Calculated properties

According to PBEsol+DMFT, V7InN2 (space group P4/mmm) has a largest paramagnetic-state d-shell local moment at long times of 0.555 Bohr magnetons, a largest unscreened (instantaneous) d-shell local moment of 1.949 Bohr magnetons and a mass enhancement m*/m of 1.462.

According to MS-B86bl, hexagonal TiNi7 (space group P-6m2) has a magnetic moment per atom of 0.29 μ_B/atom.

According to EAM (force field), cubic ZrFeCo4 (space group F-43m) (-3.6% biaxial strain in (001), no Poisson relaxation) has a strain energy E_s of 46.46 meV atom⁻¹ and an avg. in-plane stress (+ = tension) of -17.85 GPa.

At the HSE06 level, stillwellite-type PbBPO5 shows a lattice constant a of 6.942 angstrom, a lattice parameter c of 6.885 angstrom, a mass density of 5.704 g/cm3, an average nearest-neighbour interatomic distance of 1.616 angstrom, a shortest O nearest-neighbour distance of 1.440 angstrom and a longest O–neighbour distance in the first coordination sphere of 1.577 angstrom. In experiments on it, a = 6.851, c = 6.821 Å (diffraction).

At the LDA level, triclinic C13H12N2O2 (space group P-1) (remark: doubtful) shows a harmonic mean of the directional hole effective masses of 5.186 m_e.

At the SevenNet-0 (machine-learned potential) level, NbSn2 (space group Fddd) (at 1 GPa) shows a cell volume per atom of 22.5 Å³/atom. Experimentally, NbSn2 (Fddd) at ambient pressure has a volume of 22.12 Å³/atom (diffraction).

At the r2SCAN level, orthorhombic URh2Si2 (space group Fmmm) shows a N(E) within ~0.4 eV of E_F of 0.628 states/eV per atom and a highest spin moment of any atom of 2.289 Bohr magnetons. When URh2Si2 (ThCr2Si2 type, I4/mmm) is measured, the ordered moment is 2 μB (for U).

At the PBEsol level, rhombohedral CsLaS2 (space group R-3m) (under biaxial strain of +1.6% in the (11-20) plane) (remark: doubtful) shows a harmonic mean of the directional hole effective masses of 0.794 m_e.

At the vdW-DF3-opt1 level, tetragonal La2PdPtGa4Al8 (space group I4/mmm) shows a N(E) within ~0.4 eV of E_F of 0.229 states/eV per atom.

At the HSE06 level, orthorhombic Tl2In2SbTe3 (space group Imm2) shows a N(E) within ~0.2 eV of E_F of 0.287 states/eV per atom.

According to PBE0, GaAlS3 (space group Cmc21) (-0.75% biaxial strain in the (010) plane) has a computed direct gap E_g,dir of 4.509 eV.

At the AM05 level, KCdFBrCl (space group P1) (remark: doubtful: it includes the strain energy of another functional's geometry) shows a ΔE_f of -1.82 eV per atom.

At the GFN1-xTB (tight binding) level, hcp Cu shows a lowest ω_opt(Γ) (< 0 if imaginary) of 66.40 cm⁻¹.

At the MS1 level, rhombohedral SbN9 (space group R-3) shows a computed direct gap E_g,dir of 3.180 eV.

At the r2SCAN level, ScAg2O4 (space group I41/a) (-0.75% uniaxial strain along [001]) shows a cell volume per atom of 11.5 Å³/atom.

At the TASK level, orthorhombic Se (space group C2221) shows an average electron effective mass of 0.74 m_e.

According to GAM, Mg2Zn2S3Se (space group Cmm2) has a ΔE_f of -0.80 eV per atom.

According to HSE06, Pd4NiAgSn2 (space group Pmmm) has a computed band gap E_g of 0.00 eV.

At the PET-OMat-S (machine-learned potential) level, rhombohedral GdCuSTe (space group R-3m) shows a cell volume per atom of 24.3 Å³/atom.

According to r2SCAN+rVV10, PbSnS2 (space group Amm2) (+2% biaxial strain in the (001) plane) has a lattice constant a of 4.229 angstrom, a b-axis lattice constant of 4.183 angstrom, a lattice parameter c of 11.54 angstrom, a mass density of 6.344 g/cm3, an average nearest-neighbour interatomic distance of 2.618 angstrom and a shortest Sn nearest-neighbour distance of 2.517 angstrom. When unstrained PbSnS2 (teallite, Pnma) is measured, the density is 6.57 g/cm³ (calculated from X-ray cell).

According to PBEsol+SOC, tetragonal EuCuSF (space group P4/nmm) has a magnetic moment per atom of 1.74 μ_B/atom.

According to r2SCAN+rVV10, monoclinic ordered Ba0.5Sr0.5Tl2O2 (space group P2/m) has a cell volume per atom of 21.4 Å³/atom.

According to r2SCAN, orthorhombic Ag2CuAsS4 (space group Ama2) has a N(E) within ~0.4 eV of E_F of 0.521 states/eV per atom and a total-energy difference E − E(ordered I-4) of 106.4 meV atom⁻¹.

According to r2SCAN, orthorhombic Cs3KRb2Se6 (space group Imm2) has an average electron effective mass of 0.70 m_e.

At the HSE06 level, tetragonal CaLaRh4Ge4 (space group P4/mmm) shows a N(E) within ~0.2 eV of E_F of 0.303 states/eV per atom.

According to MACE-MPA-0 (machine-learned potential), hexagonal Mn2CrB6 (space group P6/mmm) (remark: without LO-TO splitting) has a highest-frequency Γ mode without LO–TO splitting of 1008 cm⁻¹.

According to r2SCAN, monoclinic Sr2V3O8 (space group C2/m) has a lattice constant a of 11.71 angstrom, a b-axis lattice constant of 6.286 angstrom, a lattice parameter c of 4.939 angstrom, a mass density of 4.455 g/cm3, an average nearest-neighbour interatomic distance of 1.943 angstrom and a lattice angle β of the conventional cell of 110.8 degrees.

According to PET-MAD-S 1.6+D3(BJ) (machine-learned potential), trigonal Sc2GaF9 (space group P-3m1) (-3.6% axial strain in the [0001] direction) has a strain energy E_s of 3.815 meV atom⁻¹ and a uniaxial stress (+ tensile, − compressive) of -2.150 GPa.

At the r2SCAN level, cubic NbInF3 (space group Pm-3m) shows a ΔE_f of -1.83 eV per atom.

At the r2SCAN level, tetragonal Ti3Cu4 (space group I4/mmm) shows a magnetic moment per atom of 0.07 μ_B/atom.

According to r2SCAN, monoclinic AuZrPO5 (space group C2/c) (lattice fixed to that of AgZrPO5) (remark: doubtful) has a harmonic mean of the directional hole effective masses of 3.398 m_e.

At the GW (G₀W₀@r2SCAN) level, orthorhombic ordered Al2Se2Te0.5S0.5 (space group Pmm2) (under biaxial strain of +1.5% in the (100) plane) shows a computed direct gap E_g,dir of 3.996 eV.